Calculated properties

Within evGW0@r2SCAN, scheelite-type SrMoO4 [I41/a] is found to have a calculated band gap of 6.41 eV. Within DFT-PBEsol, AgNb₂TaW₄ [#12] is found to have a room-temperature resistivity of 26.4 uOhm cm. ordered Ge₀.₅Si₀.₅O₂ [#82] was studied in DFT-PBEsol (remark: without LO-TO splitting), where its ω_max(Γ) equals 997 cm⁻¹. GeSi₃Sn₂ [#156] (-0.75% biaxial strain in the (0001) plane) was studied in DFT-r2SCAN, where its calculated band gap equals 0.18 eV. IrSbTe [P213] was studied in DFT-PBEsol (remark: without LO-TO splitting), where its ω_max(Γ) equals 206 cm⁻¹. Within DFT-r2SCAN, CGe₃Si₆ [#44] is found to have a calculated band gap of 0.15 eV. Sr2Sc [R-3m] was studied in HISS, where its electronic DOS in a window of about ±0.2 eV centered on the Fermi energy equals 1.520 states/eV per atom, its average v_F equals 2.161 10⁵ m/s, its G_VRH equals 6.73 GPa, its Hill-averaged Young's modulus equals 17.87 GPa, its elastic stiffness coefficient c11 equals 26.25 GPa and its elastic stiffness coefficient c12 equals 14.70 GPa. Within rVV10, Hf2Cl4I3Br [P1] (remark: doubtful) is found to have a hole effective mass (harmonic mean over directions) of 1.623 m0. Within DFT-PBEsol, O₂PbV [#166] (+1% uniaxial strain along [1-100]) is found to have a magnetic moment of 0.43 μ_B/atom. Within DFT-PBEsol, shandite-type In₂Ni₃Se₂ (-2.25% biaxial strain in the (11-20) plane) is found to have a lowest zone-centre optic mode frequency (negative when imaginary) of 84.22 cm⁻¹. Ag₃TaTi₄ [#123] was studied in DFT-HSE06, where its electronic DOS in a window of about ±0.2 eV centered on the Fermi energy equals 0.739 states/eV per atom. SnF₄ (tin(IV) fluoride) [#109] was studied in DFT-PBEsol (remark: doubtful), where its crystallographic density D_x equals 4.657 g/cm³, its ⟨d_NN⟩ equals 1.968 angstrom, its unit-cell parameter a equals 6.727 angstrom, its lattice parameter c equals 6.136 angstrom and its Sn-site bond length averaged over the 6 nearest neighbours equals 2.012 angstrom. Experiment gives SnF4 (tetragonal, I4/mmm) a density of 4.78 g/cm³ (298 K). CuHfZr₂ [#123] was studied in PET-OMat-S (machine-learned potential), where its cell volume per atom equals 20.0 A^3/atom. Within HISS, Mg₃MnSe₄ [#111] is found to have a magnetic moment of 0.00 μ_B/atom. Pt2Se3S [P2/m] was studied in rVV10, where its electronic DOS in a window of about ±0.4 eV centered on the Fermi energy equals 0.205 states/eV per atom, its highest Gamma-point phonon wavenumber of the calculated cell equals 296.2 cm⁻¹ and its ΔE_mix vs. R3̄m PtS₂ and R3̄m PtSe₂ equals 4.584 meV/atom. FO₄RuSr [#12] was studied in DFT-PBEsol, where its bulk modulus B_0 equals 29 GPa. CO (carbon monoxide) [#198] was studied in vdW-DF3-opt2, where its lowest zone-centre optic mode frequency (negative when imaginary) equals 35.54 cm⁻¹. BaO3 [Aea2] (at 2.5 GPa) was studied in DFT-HSE06, where its calculated smallest direct gap equals 4.556 eV. wolframite-type gallium tantalate [#13] (+1% uniaxial strain along [100], other dimensions held) was studied in r2SCAN+D3(BJ), where its calculated band gap equals 4.06 eV. When unstrained GaTaO4 (P2/c) is measured, the band gap is 4.61 eV (powder, diffuse reflectance). GaLi₂Te₄Y [#82] was studied in DFT-PBEsol, where its average electron effective mass equals 0.57 m0. A15 iron [#223] (+2.4% biaxial strain in the (001) plane) was studied in DFT-PBEsol, where its lowest zone-centre optic mode frequency (negative when imaginary) equals 136.9 cm⁻¹. Al₂CoFe [#225] (at 10 GPa) was studied in DFT (LDA), where its cell volume per atom equals 10.6 A^3/atom. Within vdW-DF3-opt1, AlGaO2Cl2 [Pmm2] is found to have a cell volume per atom of 15.3 A^3/atom. GePtV [#11] (+4.5% biaxial strain in the (100) plane, other dimensions held) was studied in r2SCAN+SOC, where its calculated band gap equals 0.00 eV. Within r2SCAN+D3(BJ), I₄MgV [#10] is found to have a maximum atom-resolved spin moment of 2.794 μB. Mg₆O₈Zr [#225] was studied in DFT-r2SCAN, where its static ε_r equals 12.2. InAsO4 [I-4] was studied in DFT-PBEsol (remark: doubtful), where its hole effective mass (harmonic mean over directions) equals 4.124 m0. Within DD-r2SCANH, ordered In₂S₂Te₀.₅Se₀.₅ [#44] is found to have a calculated smallest direct gap of 3.112 eV. LaO₂Rb [#160] (on the lattice of CsLaO2) was studied in DFT-HSE06, where its calculated smallest direct gap equals 4.635 eV. Within DFT-PBEsol, Tl3TeBr [C2/m] (+3% biaxial strain in the (100) plane, other dimensions held) (remark: without LO-TO splitting) is found to have an ω_max(Γ) of 98 cm⁻¹. Within r2SCAN+D3(BJ)-ATM, TiSi2C3 [P3m1] is found to have a static ε_r of 16.0. IrTi [#65] was studied in vdW-DF-C09, where its E_f equals -0.91 eV atom⁻¹.